Calculated properties

With r2SCAN+D3(BJ), we obtain for WMo2VSe8 in P3m1, trigonal a net magnetic moment μ of 0.08 μ_B/atom.
With PBEsol, we obtain for Pb3Cd2Se5 in R-3m, rhombohedral (ε_[11-20] = -1%, uniaxial) a total energy per atom referenced to zero strain of 0.522 meV/atom and a uniaxial stress (tension positive) of -0.599 GPa.
With PBEsol, we obtain for AgGa2S3Cl in Cm, monoclinic a lowest zone-center optical phonon frequency (negative if imaginary) of 34.72 cm⁻¹.
With TASK, we obtain for MnPd3PtNi3 in P-4m2, tetragonal (remark: doubtful) an average DOS within approximately ±0.2 eV of the Fermi level of 0.846 states/eV per atom, a spin polarisation near the Fermi level of -61.13 % and a largest local spin magnetic moment μ_spin of 4.012 Bohr magnetons.
With EAM (force field), we obtain for TaNi3 in Pmmn, orthorhombic a V/N of 11.9 Å³/atom. As measured, TaNi3 (Pmmn) has a volume of 12.34 Å³/atom (diffraction).
With r2SCAN, we obtain for NbAg3 in P4/nmm, tetragonal (ε_[001] = -1%, uniaxial) a length of lattice vector a of 2.838 angstrom, a unit-cell parameter c of 17.23 angstrom, a calculated density of 9.967 g/cm3, a mean distance to the closest neighbouring atom of 2.838 angstrom, a minimum first-shell distance around Nb of 2.838 angstrom and a distance from Nb to its farthest first-shell neighbor of 3.022 angstrom.
Calculations on C15 HfW2 with r2SCAN yield a compression modulus of 235 GPa.
Calculations on Al2ZrO5 in Cmcm with r2SCAN yield a compression modulus of 171 GPa.
Calculations on NiBi2O6 in P42/mnm, tetragonal (alternating spin-up and spin-down (001) planes) with r2SCAN yield an average DOS within approximately ±0.4 eV of the Fermi level of 0.326 states/eV per atom, a largest local spin magnetic moment μ_spin of 1.592 Bohr magnetons and an energy with respect to the ferromagnetically initialized state of 10.81 meV per Ni atom.
Calculations on TiCoC2 in P4/nmm, tetragonal with r2SCAN yield a calculated density of 5.889 g/cm3, a mean distance to the closest neighbouring atom of 1.702 angstrom, a length of lattice vector a of 3.246 angstrom, a unit-cell parameter c of 7.001 angstrom and a Ti-site bond length averaged over the 5 nearest neighbours of 2.239 angstrom.
With OFR2, we obtain for Fe4IrGa5 in P4/mmm, tetragonal an average DOS within approximately ±0.2 eV of the Fermi level of 0.842 states/eV per atom, a spin polarisation near the Fermi level of -64.60 % and a largest local spin magnetic moment μ_spin of 1.011 Bohr magnetons.
Calculations on AgNi3Cu2 in P-3m1, trigonal with PET-OMat-S (machine-learned potential) yield an elastic stiffness coefficient c44 of 52.31 GPa, a Poisson's ratio (Voigt–Reuss–Hill average) of 0.326, a polycrystalline longitudinal sound velocity of 5.037 km s⁻¹, a polycrystalline transverse sound velocity of 2.558 km s⁻¹ and an elastic-constant Debye temperature T_D of 371.1 K.
Calculations on V2MoO8 in Cmm2 with PET-MAD-S 1.6 (machine-learned potential) yield a V/N of 13.3 Å³/atom. Experimentally, it has a volume of 13.18 Å³/atom (diffraction).
Calculations on K2TeI6 in R-3, rhombohedral with optB88-vdW yield a harmonic average of the effective mass of holes over crystal directions of 1.073 mₑ, a modulus of rigidity (Hill average) of 4.60 GPa, an isotropic Young's modulus in the Voigt–Reuss–Hill (VRH) scheme of 12.41 GPa, an elastic stiffness coefficient c11 of 21.16 GPa and an elastic stiffness coefficient c12 of 11.02 GPa.
With rVV10, we obtain for C14H18Ag2Cl4As2 in C2/m, monoclinic a V/N of 12.3 Å³/atom.
With HSE12, we obtain for RhSn2 in Cmce, orthorhombic (ε_[100] = +2%, uniaxial) (remark: doubtful: the average over energy may be far from the value at the Fermi level itself, and can even change the other way) an average DOS within approximately ±0.4 eV of the Fermi level of 0.263 states/eV per atom.
Calculations on Al5BNP3As2 in Pm with r2SCAN yield an average electron effective mass of 0.37 mₑ.
With PBEsol, we obtain for beta-Ge3N4 in P63/m, hexagonal (under +3.6% shear between [1-100] and [11-20]) an average electron effective mass of 0.24 mₑ.
With r2SCAN, we obtain for Co3RuNi4Si4 in P-1 (+1% biaxial strain in the (100) plane) a length of lattice vector a of 6.269 angstrom, a cell parameter along the b axis of 6.348 angstrom, a unit-cell parameter c of 7.950 angstrom, a calculated density of 7.858 g/cm3, a mean distance to the closest neighbouring atom of 2.285 angstrom and a minimum first-shell distance around Si of 2.237 angstrom.
With r2SCAN, we obtain for CsAlSe2 in C2/c, monoclinic a harmonic average of the effective mass of holes over crystal directions of 1.512 mₑ, a modulus of rigidity (Hill average) of 7.38 GPa, an isotropic Young's modulus in the Voigt–Reuss–Hill (VRH) scheme of 19.00 GPa, a Poisson's ratio (Voigt–Reuss–Hill average) of 0.287 and a polycrystalline longitudinal sound velocity of 2.555 km s⁻¹.
Calculations on Hf3Ge2 in P4/mbm, tetragonal with HSE03 yield a computed E_g of 0.00 eV. Experiment gives it a band gap of 0 eV (metallic, no gap).
With rVV10, we obtain for C20Cl14N4 in P-1 (at 3 GPa) a computed E_g (direct) of 1.178 eV.
With CAM-B3LYP, we obtain for K4TlInCl6 in C2/m, monoclinic (+1.5% (010) biaxial strain) a computed E_g (direct) of 7.145 eV.
With HSE06, we obtain for MgSc2Fe in P4/mmm, tetragonal (+2% (001) biaxial strain) a V/N of 19.7 Å³/atom.
With MACE-MPA-0 (machine-learned potential), we obtain for La3Ga4 in Immm, orthorhombic a modulus of rigidity (Hill average) of 26.35 GPa, an isotropic Young's modulus in the Voigt–Reuss–Hill (VRH) scheme of 66.02 GPa, a Poisson's ratio (Voigt–Reuss–Hill average) of 0.253, a polycrystalline longitudinal sound velocity of 3.564 km s⁻¹, a polycrystalline transverse sound velocity of 2.050 km s⁻¹ and an elastic-constant Debye temperature T_D of 227.9 K.
Calculations on Ba2IrAuIn4 in Amm2 with N12 (remark: doubtful: it includes the strain energy of another functional's geometry) yield a formation enthalpy of -0.37 eV/atom.
With r2SCAN, we obtain for ordered Al0.5Ga0.5 in Pm-3m, cubic a V/N of 16.9 Å³/atom.
With MACE-MPA-0 (machine-learned potential), we obtain for YMn2P2 in I4/mmm (remark: without LO-TO splitting) a top zone-centre optical mode of 311 cm⁻¹.
Calculations on ordered Ag2In0.5Ga0.5 in Cmcm, orthorhombic (-0.5% (100) biaxial strain) with r2SCAN yield a distance from Ga to its farthest first-shell neighbor of 2.926 angstrom and a lattice strain Δd/d_0 of the (100) planes of 0.373 %.
Calculations on CdBi2S4 in R-3m, rhombohedral with rSCAN (remark: doubtful: it includes the strain energy of another functional's geometry) yield a formation enthalpy of -0.50 eV/atom.
Calculations on InB3N4 in Amm2, orthorhombic with r2SCAN yield a V/N of 9.8 Å³/atom.
With AM05, we obtain for cubic SnTiO3 (Pmmm initial structure) a V/N of 12.0 Å³/atom.